1. LuSc2N2 in P-3m1, no. 164: r²SCAN+D4 atomic volume 15 Å³ per atom
2. ScPd2Au in P4/mmm, no. 123: r²SCAN+rVV10 atomic volume 16 Å³ per atom
3. K3CuO2F2 in Immm, no. 71: r²SCAN+rVV10 atomic volume 17 Å³ per atom
4. ScMo(BO3)2 in R-3, no. 148: hybrid DFT (HSE06) atomic volume 10 Å³ per atom
5. K5CuO2(O2) in Cc, no. 9: r²SCAN+U atomic volume 19 Å³ per atom
6. NaPrS2 in P4/mmm, no. 123: r²SCAN+rVV10 atomic volume 24 Å³ per atom
7. Li2CuIn2AlTe6 in I-42d, no. 122: DFT (r2SCAN) atomic volume 31 Å³ per atom
8. CaMg3Al2Te7 in P1: DFT (r2SCAN) atomic volume 35 Å³ per atom
9. PrOs2Si2 in I4/mmm, no. 139: DFT (r2SCAN) atomic volume 18 Å³ per atom; vs observed: volume = 17.20 Å³/atom (diffraction)
10. Hf2ZnGe2As2 in P-4m2, no. 115: DFT (r2SCAN) atomic volume 19 Å³ per atom
11. CoHf3Ti3TaO16 in P1: r²SCAN+rVV10 atomic volume 10 Å³ per atom
12. CdBe5Se6 in R3: hybrid DFT (HSE06) atomic volume 19 Å³ per atom
13. AlTeBr in Pnnm, no. 58: r²SCAN+rVV10 atomic volume 32 Å³ per atom
14. TiNb2 in Fmmm, no. 69: DFT (r2SCAN) atomic volume 18 Å³ per atom
15. P-gold(I) bromide: DFT (r2SCAN) atomic volume 29 Å³ per atom; vs observed: volume = 28.02 Å³/atom (diffraction)
16. wurtz-stannite Ag2CdGeS4: HSEsol atomic volume 22 Å³ per atom
17. Na3Mo4O12 in Im-3, no. 204: DFT (r2SCAN) atomic volume 12 Å³ per atom
18. LiY2AlB8 in Amm2, no. 38: DFT (r2SCAN) atomic volume 10 Å³ per atom
19. CuMnPt2O6 in Cmmm, no. 65: r²SCAN+U atomic volume 11 Å³ per atom
20. K2Ba6Pt3 in P-3m1: r²SCAN+rVV10 atomic volume 49 Å³ per atom
21. Au5Si3 in Imm2, no. 44: DFT-PBEsol atomic volume 17 Å³ per atom
22. KTa2RuTe3 in Pm, no. 6: vdW-DF3-opt2 atomic volume 27 Å³ per atom
23. Ta6B5S6 in P31m, no. 157: DFT (r2SCAN) atomic volume 15 Å³ per atom
24. HfSnGeO6 in Pna21, no. 33: DFT (r2SCAN) atomic volume 11 Å³ per atom
25. Ti2WO7 in C2/m: r²SCAN+U atomic volume 13 Å³ per atom
26. Li5Ag4GeSb2 in P3m1, no. 156: DFT (r2SCAN) atomic volume 17 Å³ per atom
27. Gd2ZrO5 in Cmcm, no. 63: DFT (r2SCAN) atomic volume 16 Å³ per atom
28. Fe4CoNi in C2/m: DFT (r2SCAN) atomic volume 11 Å³ per atom
29. LaNiGa2 in Cmmm: DFT (r2SCAN) atomic volume 20 Å³ per atom
30. Pd2HfS6 in P-3m1, no. 164: r²SCAN+rVV10 atomic volume 20 Å³ per atom
31. KBa2SrTi2Ta2O12 in P63/mmc, no. 194: DFT (r2SCAN) atomic volume 13 Å³ per atom
32. Zr2OsPtSb2 in I-42d: DFT (r2SCAN) atomic volume 21 Å³ per atom